Computed values

Crystal, Symmetry, Case, Theory, Remark, Result, experiment
AuIr3O8, Cmmm, (201) slab, r2SCAN meta-GGA, -, surface energy σ 1.27 J/m², -
ZrMo4O14, P-1, -, r2SCAN+rVV10, without LO-TO splitting, highest phonon wavenumber at q = 0 (without LO–TO splitting) 1003 1/cm, -
TiCd2Sb, P4/nmm, -, r2SCAN meta-GGA, -, width of the hyperbolic energy window 0.00 eV; chroma in the L*a*b* color space 6; lightness index L* 76; colour coordinate a* 2; b* component in CIE L*a*b* color space -5; minimum plasma frequency over polarization directions 1.60 eV, -
Li2MgB2, R-3m, -, r2SCAN+rVV10, -, density 1.47 g/cm3; energy relative to competing phases 50 meV/atom; cohesive energy (E_coh) 3.67 eV/atom; DOS(E_F) 0.21 per eV per atom, -
MgTiIr2, Fm-3m, -, r2SCAN meta-GGA, -, calculated direct band gap 0.18 eV, -
NiSc5N4, P6_3/mmc, -, r2SCAN meta-GGA, the magnetic order is undecided, max. atomic moment 0.26 μ_B; magnetisation μ_0M 0.07 T; absolute DOS spin polarization at E_F 16 %; ferromagnetic stabilization energy relative to the lowest competing magnetic order 1 meV per magnetic atom, -
2H-WTe2, P63/mmc, -, "G0W0@r2SCAN, with spin-orbit coupling where it matters, at 300 K", -, electron DOS effective mass (G0W0) 1.93 m0, -
R-31, P2_1, (101) slab, r2SCAN+rVV10, -, surface energy σ 0.11 J/m², -
WSb2O6, P-1, -, r2SCAN meta-GGA, -, V/N 14.3 A^3/atom, "volume 14.04 Å³/atom (295 K, diffraction)"
Cu4CdZnO8, I-4, "temperature: 900, bands: hse06, carriers: electrons, doping: 19", r2SCAN's bands fitted to HSE06's (with spin-orbit coupling), -, band gap used in the calculation (HSE06 with spin-orbit coupling) 1.83 eV, -
InPb2, P-3m1, -, r2SCAN meta-GGA, -, K_0 43 GPa, -
HfNb4Cu2, I4mm, -, r2SCAN meta-GGA, -, density 9.55 g/cm3; energy relative to competing phases 67 meV/atom; cohesive energy (E_coh) 5.71 eV/atom; DOS(E_F) 0.92 per eV per atom, -
lutetium oxyselenide, P-3m1, -, r2SCAN+rVV10, -, magnetization M 0.00 μB/atom, -
GdYC4, Cmmm, -, r2SCAN meta-GGA, -, magnetization M 0.00 μB/atom, -
CsGeH3, P21/m, -, r2SCAN+rVV10, -, calculated energy band gap 2.47 eV, -
BaNbO3, P6_3/mmc, -, r2SCAN meta-GGA, -, density 6.52 g/cm3; energy relative to competing phases 41 meV/atom; cohesive energy (E_coh) 6.47 eV/atom; DOS(E_F) 0.22 per eV per atom, -